Simulation summary

ScGaO$_3$ [R-3c]; HSE06; electron effective mass: 1.36 m_e
CuAu-ordered Ga$_{0.5}$Al$_{0.5}$N [P-4m2], under +3.38% shear between [100] and [001]; PBEsol; energy relative to the unstrained cell: 6.337 meV/atom; shear stress: 5.510 GPa
In$_2$SnS [I-42d]; r2SCAN+D3(BJ) (remark: doubtful: the gap is so narrow that the bands may be crossed or inverted); calculated smallest direct gap: 0.062 eV
Zr3NbV4Ge4 [I4mm]; r²SCAN; density: 7.248 g/cm³; mean distance to the nearest neighbour: 2.629 Å; lattice constant a: 5.203 Å; lattice constant c: 14.57 Å; mean distance from the Nb site to its 5 nearest neighbours: 2.745 Å
Zn$_7$Se$_4$S$_2$Te [Cm], under +5.4% shear between [001] and [010]; PBEsol; energy relative to the unstrained cell: 8.104 meV/atom; shear stress: 2.174 GPa
La$_2$Sn$_2$Te [R-3m]; HSE06; density of states within about 0.2 eV of the Fermi level: 0.318 states/eV per atom
BaCd$_3$O$_4$ [Cmmm]; MACE-MPA-0 (machine-learned potential); elastic Debye temperature: 241.2 K
BaSr$_3$Cd$_4$In$_4$ [Pm]; PET-OMat-S (machine-learned potential); lowest optical phonon at the zone centre (negative if imaginary): 41.04 cm⁻¹
Re$_3$SnS$_6$Se$_2$ [P3m1]; rVV10; formation energy: -0.21 eV/atom
ordered Mg$_{0.8}$Zn$_{0.2}$O [Immm], at 2 gigapascals; PBEsol (remark: without LO-TO splitting); highest zone-center phonon: 617 cm-1
FeMn$_3$B$_2$ [Fmm2]; PET-OMat-S (machine-learned potential); volume: 8.8 Å³/atom
ordered Ti$_3$In$_{0.5}$Ga$_{0.5}$ [P-6m2]; PBEsol (remark: without LO-TO splitting); highest zone-center phonon: 276 cm-1
alpha-SnS [Pnma], -2% uniaxial strain along [001]; optPBE-vdW; calculated smallest direct gap: 1.206 eV [experiment: unstrained SnS (orthorhombic puckered-layer (Pmcn), Pnma): smallest direct gap = 1.28 eV (300 K, polarized reflection/transmission)]
HfPt$_4$Se$_9$Te [P3m1]; optB88-vdW; calculated band gap: 0.00 eV
Li$_2$InAlSe$_2$S$_2$ [C2]; LDA; calculated band gap: 1.67 eV
titanium monoselenide [P-6m2]; PBEsol; elastic Debye temperature: 487.0 K
LaAuAl [Imm2]; PBEsol; bulk modulus: 78 GPa
ZrTi2Se6 [P-3m1], -1.2% uniaxial strain along [1-100]; LDA; density of states within about 0.2 eV of the Fermi level: 0.289 states/eV per atom
HfZr$_3$S$_2$Se$_4$Te$_2$ [Cm]; r2SCAN+D3(BJ); mean distance from Zr to its 6 nearest neighbours: 2.703 Å; mean distance from Hf to its 6 nearest neighbours: 2.716 Å
Zn$_2$PbSnS$_4$ [P2/m]; PBEsol; formation energy: -0.49 eV/atom
BaCa$_2$SeO$_6$ [R-3], -1% biaxial strain parallel to (0001); PBE0 (remark: without LO-TO splitting); highest zone-center phonon: 730 cm-1
Ti$_2$Rh$_2$BiAs [P-4m2]; PBEsol (remark: without LO-TO splitting); highest zone-center phonon: 287 cm-1
gallium(II) sulfide [Pnnm], uniaxial strain ε = +1% along [100]; r²SCAN; longest distance from S to its first shell of neighbours: 2.336 Å; mean transverse strain: -0.258 %
TeO3 [R-3c]; LDA; volume: 11.1 Å³/atom [experiment: volume = 11.27 Å³/atom (diffraction)]